DFT results

| Crystal | Symmetry | System | experiment | Method | Bulk modulus B$_0$ [GPa] |
|---|---|---|---|---|---|
| Cr | Im-3m | at 8 GPa | Cr (Im-3m) at ambient pressure: bulk modulus 160.2 GPa | PET-OMAD-S (machine-learned potential) | 284 |
| wurtzite SiGe | P63mc | +3.6% biaxial strain in the (0001) plane | - | PBEsol | 61 |
| hcp Ru | - | - | bulk modulus 348 GPa (hcp, powder, 300 K, diamond-anvil cell x-ray diffraction) | PET-OMAD-S (machine-learned potential) | 326 |
| rock-salt FLi | - | under 5 GPa | FLi (rocksalt, Fm-3m) at ambient pressure: bulk modulus 67.1 GPa (293 K) | PBE | 88 |
| zinc-blende AlP | #216 | - | bulk modulus 95 GPa | PBE | 83 |
| PSb$_3$Y$_4$ | #221 | - | - | PET-OMAD-S (machine-learned potential) | 65 |
| B2 MgSc | #221 | - | - | PET-MAD-S 1.6 (machine-learned potential) | 52 |
| AlNiRuTi | #99 | - | - | MACE-MPA-0 (machine-learned potential) | 183 |
| AlCuTe$_2$ | #166 | - | - | r²SCAN | 49 |
| Be$_3$Se$_4$Zn | #215 | - | - | PET-OMAD-S (machine-learned potential) | 72 |
| NiAs-type NiSe | - | - | - | r²SCAN | 125 |
| C40 Si$_2$V | - | - | bulk modulus 167.2 GPa (single crystal, Hill average of measured single-crystal elastic constants) | PBEsol | 188 |
| AlGaInP$_3$ | #156 | - | - | PBEsol | 78 |
| BePd2 | I4/mmm | - | - | PBEsol | 194 |
| epsilon-TiH2 | I4/mmm | - | bulk modulus 142 GPa (powder, synchrotron X-ray diffraction to 90 GPa) | PET-OMAD-S (machine-learned potential) | 139 |
| MoN$_3$Ta$_2$ | #174 | - | - | PBEsol | 319 |
| AlN$_2$Sc | #166 | - | - | PET-OMAD-S (machine-learned potential) | 226 |
| bcc W | - | - | bulk modulus 314 GPa (bcc) | PBEsol | 327 |
| cubic Li$_3$Sb | - | - | - | PBEsol | 34 |
| AlCoHfRh | #99 | - | - | PBEsol | 190 |
| CsCl-type LaMg | - | - | - | MACE-MPA-0 (machine-learned potential) | 38 |
| IrLi | #187 | - | - | PBEsol | 158 |
| SnGeSi4 | I-4m2 | - | - | PET-OMAD-S (machine-learned potential) | 74 |
| CN$_3$Zr$_4$ | #221 | - | - | PET-OMAD-S (machine-learned potential) | 232 |